## tetragonal CsO2, +3% biaxial strain in the (110) plane
CHGNet 0.3.0 (machine-learned potential) results
volume: 26.7 Å^3/atom
experiment: unstrained CsO2 (I4/mmm): volume 24.55 Å³/atom (diffraction)

## LaAl2Ge2 (space group P-3m1), -1% uniaxial strain along [0001]
r²SCAN results
volume: 22.4 Å^3/atom
experiment: unstrained LaAl2Ge2 (P-3m1): volume 22.43 Å³/atom (diffraction)

## ordered Mg0.5Zn0.5O (space group P-6m2, #187), -2% biaxial strain in the (0001) plane
PBEsol results
volume: 11.0 Å^3/atom

## rock-salt ScN (space group Fm-3m), +0.8% uniaxial strain along [110]
PW91 results
volume: 11.5 Å^3/atom
experiment: unstrained ScN (Fm-3m): volume 11.46 Å³/atom (diffraction)